{"formula": "Ba3SnRuO7", "sg": "I4mm", "xc": "DFT (r2SCAN)", "mass density [g/cm³]": 6.90, "ΔE vs. competing phases [meV/atom]": 24, "energy of cohesion [eV atom⁻¹]": 5.32, "N(EF) [per eV per atom]": 0.20}
{"formula": "defect chalcopyrite ZnIn₂Te₄", "xc": "the RPA on the volume (on r2SCAN's orbitals)", "RPA equilibrium volume [Å^3/atom]": 33.34}
{"formula": "Sm₂MgRh₂ intermetallic", "sg": "Immm", "xc": "DFT (r2SCAN)", "remark": "4f moments left out", "magnetization M [μB/atom]": 0.00}
{"formula": "ZrCrMn", "sg": "Pm", "case": "(20-1) surface", "xc": "DFT (r2SCAN)", "E_surf [J m-2]": 2.02}
{"formula": "ordered TiIn₀.₈Al₀.₂", "sg": "P4/mmm", "xc": "DFT (r2SCAN)", "volume per atom [Å^3/atom]": 18.5}
{"formula": "CuIn3P2Te2", "sg": "P-4m2", "xc": "r2SCAN+rVV10", "B0 [GPa]": 61}
{"formula": "fergusonite YbNbO₄", "xc": "hybrid DFT (HSE06)", "calculated band gap [eV]": 4.53, "lab value": "band gap 4.9 eV (monoclinic fergusonite, powder, UV-vis diffuse reflectance)"}
{"formula": "Eu₂Pd₃AuGa₄ intermetallic", "sg": "P4̄m2", "xc": "DFT (r2SCAN)", "remark": "the magnetic order is undecided", "largest local moment [μB]": 6.82, "volume magnetization μ0M [T]": 0.00, "magnitude of the spin polarization at the Fermi level [%]": 0.00, "energetic preference for ferromagnetism over the lowest-lying alternative ordering [meV per magnetic atom]": -1}
{"formula": "Fe₇Al intermetallic", "sg": "I4/mmm", "xc": "DFT (r2SCAN)", "mass density [g/cm³]": 7.31, "ΔE vs. competing phases [meV/atom]": 5, "energy of cohesion [eV atom⁻¹]": 4.63, "N(EF) [per eV per atom]": 0.45}
{"formula": "tantalum vanadium oxide Ta₂VO₆", "sg": "P4₂/mnm", "xc": "DFT (r2SCAN)", "magnetization M [μB/atom]": 0.00}
{"formula": "CaC₂-III", "case": "(101̄) surface", "xc": "r2SCAN+rVV10", "E_surf [J m-2]": 0.66}
{"formula": "CaPbZr2O6", "sg": "P1", "xc": "r2SCANh", "calculated band gap [eV]": 4.44}
{"formula": "lead zirconium oxide PbZrO₄", "sg": "P2/c", "xc": "hybrid DFT (HSE06)", "calculated band gap [eV]": 3.29}
{"formula": "Mn3V2Si3O12", "sg": "Ia-3d", "xc": "r2SCAN+U", "remark": "the magnetic order is undecided", "magnetization M [μB/atom]": 0.95}
{"formula": "rubidium sodium zinc oxide RbNaZn₃O₄", "sg": "Cm", "xc": "DFT (r2SCAN)", "formation energy [eV atom⁻¹]": -1.57}
{"formula": "BaGeN₂", "sg": "Cmce", "xc": "DFT (r2SCAN)", "B0 [GPa]": 96}
{"formula": "β-La₂WO₆", "sg": "P2₁2₁2₁", "xc": "G0W0 with the Bethe-Salpeter equation (from r2SCAN)", "calculated Eg^opt (G0W0+BSE) [eV]": 4.18, "lowest direct excitonic transition energy from G₀W₀ and the Bethe–Salpeter equation [eV]": 4.22, "calculated electron–hole binding energy counted in the optical gap E_opt [eV]": 0.99}
{"formula": "LiAl(PO₄)(OH)", "sg": "P1̄", "case": "(110) surface", "xc": "DFT (r2SCAN)", "E_surf [J m-2]": 0.83}
{"formula": "silver aluminum sulfide AgAl₅S₈", "sg": "F4̄3m", "case": "(100) surface", "xc": "DFT (r2SCAN)", "E_surf [J m-2]": 0.42}
{"formula": "Hf2Mn3Ir", "sg": "R-3m", "xc": "DFT (r2SCAN)", "G [GPa]": 89, "E [GPa]": 220}
{"formula": "Sc₃MgCo₈ intermetallic", "sg": "R3m", "xc": "DFT (r2SCAN)", "volume per atom [Å^3/atom]": 13.6}
{"formula": "Na3BiO4", "sg": "P2/c", "xc": "hybrid DFT (HSE06)", "calculated smallest direct gap [eV]": 2.72, "lab value": "band gap 2.61 eV (monoclinic, powder)"}
{"formula": "CaMg3Si4O12", "sg": "C2", "xc": "DFT (r2SCAN)", "G [GPa]": 66, "E [GPa]": 163}
{"formula": "rubidium sodium lead oxide RbNaPbO₃", "sg": "C2/c", "case": "(110) surface", "xc": "r2SCAN+rVV10", "IP [eV]": 4.52}
{"formula": "barium silver selenide BaAg₂Se₂", "sg": "C2/m", "xc": "r2SCAN+rVV10", "magnetization M [μB/atom]": 0.00}
{"formula": "Ti₆NbRh₅ intermetallic", "sg": "Immm", "xc": "DFT (r2SCAN)", "mass density [g/cm³]": 8.27, "ΔE vs. competing phases [meV/atom]": -16, "energy of cohesion [eV atom⁻¹]": 5.87, "N(EF) [per eV per atom]": 0.59}
{"formula": "ruthenium beryllium germanide Ru₂BeGe", "sg": "P4/mmm", "xc": "r2SCAN+rVV10", "G [GPa]": 112, "E [GPa]": 291}
{"formula": "C₃N₃Cl₃", "sg": "C2/c", "xc": "r2SCAN+D4", "calculated band gap [eV]": 4.10}
{"formula": "LiZrSn intermetallic", "sg": "P4/nmm", "xc": "DFT (r2SCAN)", "B0 [GPa]": 67}
{"formula": "Li₂PtGa intermetallic", "sg": "F4̄3m", "xc": "DFT (r2SCAN)", "magnetization M [μB/atom]": 0.00}
{"formula": "iron palladium boride FePd₁₀B₃", "sg": "Fm3̄m", "xc": "DFT (r2SCAN)", "magnetization M [μB/atom]": 0.00}
{"formula": "ilmenite-type ZnMnO₃", "xc": "r2SCAN+U", "G [GPa]": 63, "E [GPa]": 171}